DFT results

* Cu₂Ga₂SO₃ [Cm]: optB86b-vdW calculated minimum vertical band gap 0.412 eV
* Mo₄ZnGeC₂ [P-6m2]: HSE06 (remark: doubtful: it includes the strain energy of another functional's geometry) enthalpy of formation -0.05 eV atom⁻¹
* Pt₂CuGa [P4/mmm]: OFR2 density of states N(E) averaged over approximately EF ± 0.2 eV 0.197 states/eV per atom, average band velocity magnitude at EF 5.689 10⁵ m/s
* Cu2NbAs2 [P-3m1]: WC lowest zone-centre optic mode frequency (negative when imaginary) 101.6 cm⁻¹
* BeAg2SiTe4 [I-4]: WC calculated minimum vertical band gap 0.889 eV
* Sr₂SI₂ [R-3m]: r2SCAN+rVV10 calculated band gap Eg 3.31 eV
* ZnIn₃SbTe₄ [P1]: HSE06 mass density 5.514 g cm⁻³, average nearest-neighbor distance 2.736 angstrom, a 6.308 angstrom, cell length b 7.709 angstrom, lattice parameter c 7.734 angstrom, average distance from the Sb site to its 4 nearest neighbors 2.769 angstrom
* RbLiZrF6 [P312], on the lattice of RbLiTiF6: r²SCAN average nearest-neighbor distance 2.065 angstrom, average distance from the Zr site to its 6 nearest neighbors 2.006 angstrom
* Mg2SnTe3 [Immm]: PBEsol enthalpy of formation -0.62 eV atom⁻¹
* Pb3SeTe2 [Immm], +2% biaxial strain in the (001) plane: GFN1-xTB (tight binding) average volume per atom 29.4 Å3/atom
* Ru₄Al₃Sn [Pmmm]: PBEsol elastic-constant Debye temperature TD 480.4 K
* ZnHfO₃ [Pnma]: r²SCAN (remark: doubtful: two programs disagree under PBEsol; without LO-TO splitting) top zone-centre optical mode 751 cm⁻¹
* L12 PtPd₃, biaxial ε∥ = -1%, (001) plane: MS-B86bl calculated band gap Eg 0.00 eV
* AgAuCuPSe₄ [I-4]: MS-PBEl average volume per atom 23.3 Å3/atom
* AuB₄ [R-3m]: MACE-MPA-0 (machine-learned potential) (remark: doubtful: the cell is unstable against strain in DFT) Hill-averaged shear modulus GH 57.44 GPa, E_VRH 158.0 GPa, second-order elastic constant C11 335.2 GPa, second-order elastic constant C12 138.1 GPa, second-order elastic constant C13 146.9 GPa, second-order elastic constant C33 369.6 GPa
* LiHgBr₃ [C2/m], biaxial ε∥ = -0.5%, (001) plane: rVV10 lowest zone-centre optic mode frequency (negative when imaginary) 14.16 cm⁻¹
* GeSi₂ [P-3m1], biaxial ε∥ = +1%, (0001) plane: GW (G0W0 from HSE06) calculated minimum vertical band gap 1.902 eV
* La₂AgCuSi₂ [P-6m2]: HSE06 lowest zone-centre optic mode frequency (negative when imaginary) 33.84 cm⁻¹
* alpha-quartz GeO2 [P3121], -1.5% biaxial strain in the (0001) plane: LDA average volume per atom 12.2 Å3/atom [observed: unstrained GeO2 (P3121): volume 13.54 Å³/atom (298 K, diffraction)]
* BaTaNO₂ [P4mm]: PBEsol (remark: doubtful) average high-frequency dielectric constant 6.502, zero-frequency electronic refractive index (directional average) 2.550
* Y2HfP3 [I4/mmm]: MACE-MPA-0 (machine-learned potential) (remark: without LO-TO splitting) top zone-centre optical mode 332 cm⁻¹
* Mo₃Rh₂Co [P-6m2], under an applied pressure of 2 GPa: SCAN density of states N(E) averaged over approximately EF ± 0.2 eV 0.926 states/eV per atom, spin polarization around the Fermi energy -5.49 %, max. atomic spin moment ms 1.276 μB
* Sr₃Be₃Sb₂AsH₃ [R3]: PBEsol ε(0) 14.1
* Ag₈Al [I4/mmm], biaxial ε∥ = +3%, (110) plane: HSE06 density of states N(E) averaged over approximately EF ± 0.2 eV 0.241 states/eV per atom, strain energy per atom 6.589 meV/atom, mean biaxial stress (tension positive) 1.317 GPa